{"compound": "1T-hafnium diselenide", "space_group": "P-3m1", "method": "r²SCAN+D3(BJ)", "volume [Å³/atom]": 25}
{"compound": "tetragonal yttrium dicarbide", "space_group": "I4/mmm", "system": "+1% uniaxial strain along [110]", "method": "PBEsol", "volume [Å³/atom]": 13, "expt.": "unstrained YC2 (I4/mmm): volume 13.95 Å³/atom (diffraction)"}
{"compound": "B2 MgY", "space_group": "Pm-3m", "method": "MACE-MPA-0 (machine-learned potential)", "volume [Å³/atom]": 28, "expt.": "volume 27.20 Å³/atom (diffraction)"}
{"compound": "PtCu₆In", "space_group": "P-6m2", "method": "PET-OMat-S (machine-learned potential)", "volume [Å³/atom]": 13}
{"compound": "Ti₈SiGeC₄S₂", "space_group": "Imm2", "system": "at 16 GPa", "method": "PET-MAD-S 1.6 (machine-learned potential)", "volume [Å³/atom]": 12}
{"compound": "NaBiSn₂O₆", "space_group": "P4/mmm", "method": "r2SCAN", "volume [Å³/atom]": 13}
{"compound": "ScZr₈", "space_group": "P6/mmm", "method": "PBEsol", "volume [Å³/atom]": 22}
{"compound": "titanite-type CaGe2O5", "space_group": "C2/c", "system": "+1.2% biaxial strain in the (100) plane", "method": "r2SCAN", "volume [Å³/atom]": 12, "expt.": "unstrained CaGe2O5 (P1): volume 11.28 Å³/atom (diffraction)"}